First-principles data

Task: estimate the DFT (r2SCAN) result for Cu2ZnSiTe4 (Pmn21) (treated as non-magnetic).
Answer: cell volume per atom 26.6 Å³ per atom

Experimentally, CsAlF4 (P-62m) has a volume of 16.12 Å³/atom (diffraction).
Task: estimate the DFT (r2SCAN) result for cesium tetrafluoroaluminate (P4/mmm).
Answer: cell volume per atom 15.0 Å³ per atom

Task: estimate the DFT (r2SCAN) result for LuMn5Bi6 intermetallic (P-3m1).
Answer: cell volume per atom 28.2 Å³ per atom

Task: estimate the DFT (r2SCAN) result for rubidium silver gallium fluoride (Rb2AgGaF6) (Fm-3m).
Answer: cell volume per atom 15.9 Å³ per atom